[DFT-PBEsol] Nb₂AsP (#7): ΔHf = -0.92 eV/atom
[DFT-r2SCAN] Ni2ZnGe (Fm-3m): unit-cell parameter a = 5.736 Å
[DFT-r2SCAN] Ni3Sn (Pmmn) (remark: doubtful): average DOS within approximately ±0.2 eV of the Fermi level = 0.602 states/eV per atom
[DFT-PBEsol] CaCo2P2 (I4/mmm): unit-cell parameter a = 3.800 Å, lattice parameter c = 9.423 Å, mass density = 5.368 g cm⁻³, mean nearest-neighbour distance = 2.360 Å, minimum atomic pair distance r_min = 2.212 Å; vs experimental value: a = 3.857 Å (270 K, neutron powder diffraction)
[DFT-PBEsol] YScTa₂O₈ (#3): bulk modulus K = 133 GPa
[DFT-r2SCAN] Hf₂ZrCN₂ (#6): volume = 12.0 Å³ per atom
[r2SCAN+D3(BJ)] BiIr₂NbS₈ (#31): ΔHf = -0.66 eV/atom
[DFT-r2SCAN] TiVO₄ (#31), (010) slab, d_slab = 11.1 Å: net spin moment = 0.17 Bohr magnetons per atom
[DFT (LDA)] La₂Sb (#139), point defect Bi_Sb, on 1 of 10 sublattice sites (remark: doubtful: it includes the strain energy of another functional's geometry): substitutional energy = 0.39 eV
[EAM (force field)] WMo₆ (#12): G_VRH = 129.2 GPa, Young's modulus (Voigt–Reuss–Hill average) = 335.4 GPa, isotropic Poisson ratio (VRH) = 0.298, polycrystalline longitudinal elastic wave velocity vl = 6.257 km s⁻¹, polycrystalline shear wave velocity = 3.355 km s⁻¹, Debye temperature from elastic wave velocities = 445.5 K
[DFT-PBEsol] InAlS₃ (#155): harmonic mean of the directional hole effective masses = 0.650 m_e
[SevenNet-l3i5 (machine-learned potential)] Si₂GeO₆ (#21): volume = 14.9 Å³ per atom
[HSE03] cuprite (Cu₂O), (111) slab, d_slab = 12.4 Å: computed Eg (direct) = 1.523 eV; vs experimental value: bulk Cu2O (Pn-3m): band gap = 2.2 eV (0 K)
[DFT-PBEsol] YNbO₄ (#4): average distance between Nb and its 7 nearest neighbours = 2.062 Å
[PET-MAD-S 1.6 (machine-learned potential)] Ga2AlNAs2 (I-4m2), (100) surface, 5.6 Å film: γ_surf = 0.78 J m⁻²
[DFT-PBEsol] AgInSn (P3m1): ΔHf = 0.03 eV/atom